K2ThBr6 in P-31m, -1% [11-20] uniaxial strain by r2SCAN+D3(BJ) (remark: without LO-TO splitting) -> highest phonon wavenumber at q = 0 (without LO–TO splitting) 177 cm⁻¹
LiHS in Ama2, fixed LiHSe cell by PET-OMAD-S (machine-learned potential) (remark: doubtful: it relaxed to a cell whose proportions differ from the given one's by over 8%) -> softest optical mode frequency at q = 0 (negative if unstable) 116.2 cm⁻¹
KN3 in R-3m by MS1 -> cell volume per atom 20.9 Å³ per atom; vs expt.: KN3 (I4/mcm): volume 16.62 Å³/atom (diffraction)
RbBaAs in F$\bar{4}$3m by SCAN0 -> theoretical lowest direct band-gap energy E$_{dir}$ 2.565 eV